DFT results

According to r2SCAN+rVV10, K3SiTe3 (space group C2/m, No. 12) has a crystal elongation from the Wulff construction of 1.13, a particle flatness (Wulff model) of 1.04, a fraction of the Wulff shape covered by the predominant {hkl} family of 35 %, a Wulff-averaged surface energy of 0.33 J/m^2, a ΔE_f (5 nm particle) of -0.876 eV atom⁻¹ and an equilibrium morphology sphericity of 0.923.
At the DFT (r2SCAN) level, Sn2CdMgAs4(102) (space group I-4, No. 82) shows a surface formation energy of 0.64 J/m^2.
As measured, Cd0.2Zn0.8Se (alloy, zincblende, F-43m) has a band gap of 2.37 eV (film, 300 K, spectroscopic ellipsometry). At the hybrid DFT (HSE06) level, Zn4CdSe5 (space group I-4, No. 82) shows a calculated smallest direct gap of 2.18 eV and a calculated band gap in the presence of spin-orbit coupling of 2.04 eV.
At the r2SCAN+rVV10 level, PbFCl-type calcium fluorobromide (space group P4/nmm, No. 129) shows a ΔH_f of -3.34 eV atom⁻¹.
At the DFT (r2SCAN) level, interstitial F in Cu3Si (space group P63/mmc) shows a F binding energy (one added atom) of 0.72 eV, a ΔV_rel(F_i) of 15.8 Å^3 and a change in the cell's net magnetic moment due to a single fluorine interstitial of 0.00 Bohr magnetons.
At the hybrid DFT (HSE06) level, La4O4Se3 (space group Amm2) shows a ΔH_f of -3.01 eV atom⁻¹.
At the DFT (r2SCAN) level, PdCeAs(10-12) (space group P6_3/mmc, No. 194) (remark: on (10−12), C next to Ce and Pd, O to Ce) shows a r²SCAN barrier height ΔE‡ for dissociating adsorbed CO2 of 0.74 eV.
At the DFT (r2SCAN) level, Au3Dy3As4 (space group I-43d, No. 220) shows a volume of 21.3 Å³ per atom.
According to DFT (r2SCAN), GaTa(112) (space group Cmcm, No. 63) has an electron work function of 4.40 eV.
According to rev-vdW-DF2, Y4C2Cl (space group R-3m, No. 166) has a calculated density of 4.76 g/cm3, an E_hull (compound itself excluded from the hull) of 10 meV/atom and a total density of states (TDOS) at E_F of 0.72 per eV per atom.
According to r2SCAN+U, TcCoBi2O6 (space group C2/c, No. 15) has a calculated density of 8.72 g/cm3 and an E_hull (compound itself excluded from the hull) of 19 meV/atom.
At the DFT (r2SCAN) level, RhLiGe (space group P4/nmm, No. 129) shows a ΔH_f of -0.61 eV atom⁻¹.